DFT results

DFT-HSE06 predicts that orthorhombic LuGaO$_{3}$ has a net magnetization of 0.00 μB/atom.
r2SCAN+rVV10 predicts that orthorhombic SnSbSe$_{2}$Cl (No. 62) has a net magnetization of 0.00 μB/atom.
DFT-r2SCAN gives antiperovskite Fe$_{3}$RhN a net magnetization of 1.92 μB/atom. In experiments on it, the net moment is 1.66 μB/atom (from the saturation magnetisation).
a hydrogen-like model (on r2SCAN's band mass) gives Sb on Be's site in Be2GeSiAs4 (I-4) (remark: a hydrogen-like estimate) a HSE06 donor ionization energy of 0.03 eV.
DFT-r2SCAN gives orthorhombic ZnInAlO$_{4}$ (No. 74) a volume per atom of 11.1 A^3/atom.
DFT-r2SCAN gives trigonal PtAg$_{2}$ (No. 164) a B$_{0}$ of 154 GPa.
band alignment in G0W0 (on r2SCAN's bands) predicts that tetragonal BaSr$_{3}$Zr$_{4}$O$_{12}$(100) (No. 107) (remark: from the mean of two faces 1.4 eV apart; the crystal distorts in a learned potential) has a G0W0 ionization potential of the most stable surface of 6.04 eV and an electron affinity χ at the G_0W_0 level of 0.68 eV.
the study of a defect (r2SCAN+rVV10, against HSE06's band edges) predicts that an interstitial Li atom in tetragonal In$_{2}$SbAs (No. 115) has a defect formation energy for a midgap Fermi level, minimized over the allowed atomic chemical potentials of -0.15 eV and a formation energy of the interstitial with the Fermi level at midgap, referenced to the pure element of -1.07 eV.
the study of doping limits (r2SCAN, against HSE06's band edges) predicts that AgZnInTe3 (I-42d) has a p-type pinning level E$_{pin}$ − E$_{VBM}$ of 0.21 eV, a CBM energy minus n-type Fermi-level pinning energy of 0.28 eV and a lesser of the p-type doping limit above E$_{V}$ and the n-type doping limit below E$_{C}$ of 0.21 eV.
DFT-r2SCAN predicts that hexagonal Tb$_{5}$NiPb$_{3}$(21-30) (No. 193) (no spin) has a work function of 3.91 eV.
r2SCAN+U gives triclinic Mg$_{7}$FeSi$_{4}$O$_{16}$ (No. 2) (remark: the magnetic order is undecided) a net magnetization of 0.14 μB/atom.
DFT-PBEsol gives cubic HfNi$_{4}$Pd(331) (No. 216) (no spin) a surface energy per unit area of 2.65 J/m^2.
DFT-r2SCAN gives orthorhombic La$_{3}$SbN$_{2}$(001) (No. 59) a surface energy per unit area of 0.72 J/m^2.
DFT-r2SCAN predicts that orthorhombic Al$_{2}$HfO$_{5}$ (No. 63) has a modulus of rigidity of 85 GPa and a Young's modulus E of 220 GPa.
r2SCAN+rVV10 predicts that CaNdTe2 (P4/mmm) has a volume per atom of 31.7 A^3/atom.
r2SCAN+rVV10 gives an interstitial C atom in rhombohedral Pr$_{3}$Th$_{5}$As$_{8}$ (No. 166) (remark: 4f moments left out) a relaxation volume of one C interstitial of 10.6 Å³ and a change in total cell magnetisation on addition of one carbon atom of 0.00 μB.
DFT-r2SCAN gives orthorhombic Pd$_{5}$Ga$_{3}$ (No. 55) a mass per unit volume of 10.57 g/cm3, a decomposition energy ΔE$_{d}$ (compound minus competing phases) of 13 meV/atom, a cohesive energy E$_{c}$ of 4.26 eV/atom and a density of states at the Fermi level of 0.39 per eV per atom.
r2SCAN+rVV10 predicts that monoclinic Be$_{2}$Ge$_{2}$AsP$_{3}$(210) (No. 5) has a surface energy per unit area of 1.26 J/m^2.
DFT-r2SCAN predicts that the (01-11) surface of SrCa2P2 (P-3m1) (remark: perhaps lowered by a distortion) has a surface energy per unit area of 0.74 J/m^2.
DFT-r2SCAN predicts that Ti7Sn4 (P63/mmc) has a formation enthalpy of -0.38 eV/atom.
r2SCAN+rVV10 predicts that hexagonal ZnIn$_{2}$S$_{4}$ (No. 164) has a mass per unit volume of 4.34 g/cm3, a decomposition energy ΔE$_{d}$ (compound minus competing phases) of 83 meV/atom and a cohesive energy E$_{c}$ of 3.51 eV/atom. In the lab, ZnIn2S4 (layered hexagonal) shows a density of 4.38 g/cm³.
DFT-r2SCAN predicts that the (0001) surface of Pd12PtCu6 (R-3) has a r²SCAN adsorption energy E$_{ads}$ of molecularly adsorbed H$_{2}$O of -0.45 eV.
DFT-r2SCAN gives monoclinic BaSr$_{2}$Au$_{8}$Sn$_{3}$ (No. 12) a B$_{0}$ of 61 GPa.
DFT-r2SCAN gives the (01-12) surface of Pr2PdZn16 (R3m) a surface energy per unit area of 1.24 J/m^2.